Simulation summary

| formula | space group | case | theory | V/N [Å^3/atom] | experimental value |
|---|---|---|---|---|---|
| BeP2 | P21/c | at 5 GPa | r²SCAN | 15.4 | - |
| ordered CrS₁.₅Se₀.₅ | P3m1, #156 | +0.5% biaxial strain in the (0001) plane | r²SCAN+D3(BJ) | 17.0 | - |
| Be₃S₄Te₂Zn₃ | P3m1, #156 | - | GGA-PBEsol | 19.3 | - |
| Co₃Cu₄ | R3m, #160 | - | PET-OMat-S (machine-learned potential) | 11.4 | - |
| F₅LuSr | Immm, #71 | - | PET-MAD-S 1.6 (machine-learned potential) | 18.9 | - |
| ordered Sc₀.₂Al₀.₄Ga₀.₄N | Imm2, #44 | - | GGA-PBEsol | 11.5 | - |
| Ag₂BiScSe₄ | Amm2, #38 | - | GGA-PBEsol | 26.6 | - |
| Au₈In₅Ni | Amm2, #38 | - | SOGGA | 17.9 | - |
| CH8AsN3O4 | P21/c | at 8 GPa | rVV10 | 7.5 | CH8AsN3O4 (P21/c) at ambient pressure: volume 9.58 Å³/atom (295 K, diffraction) |
| S₂Se₂Sn₇Te₃ | R3̄m, #166 | - | PET-OMat-S (machine-learned potential) | 29.0 | - |
| O₆Pb₃Se | R3̄, #148 | - | SCAN+rVV10 | 14.4 | - |
| Cs2La2SSe3 | P3m1 | - | GGA-PBEsol | 33.9 | - |
| YCu2Sn2 | P4/nmm | -2% biaxial strain in the (001) plane | HSE12s | 20.2 | - |
| CoCuNb₂ | I4/mmm, #139 | -3% uniaxial strain along [110] | r²SCAN+rVV10 | 14.1 | - |
| ordered LiSr₀.₅Ca₀.₅MgSiN₃ | C2, #5 | - | r²SCAN | 12.0 | - |
| ordered In₀.₂₅Al₀.₅Ga₀.₂₅Sb₀.₇₅As₀.₂₅ | Pm, #6 | - | HSE | 28.9 | - |
| GaMoPt | Cmmm, #65 | -1% uniaxial strain along [100] | r²SCAN | 15.2 | - |
| Zr2GaB | R-3m | - | MACE-MPA-0 (machine-learned potential) | 17.8 | - |
| Nb7Mo | I4/mmm | - | HSE | 17.5 | - |
| InSSbTe₂ | Cm, #8 | - | vdW-DF-C09 | 28.4 | - |
| In2GaAl2N5 | I-4m2 | - | r²SCAN | 12.5 | - |
| AlPd₂SbTi₂ | Ama2, #40 | at 2.5 GPa | HSE | 18.1 | - |
| C6N4 | P21/c | - | rev-vdW-DF2 | 15.1 | - |
| WMn2B4 | Immm | +1.5% biaxial strain in the (010) plane | GGA-PBEsol | 8.5 | - |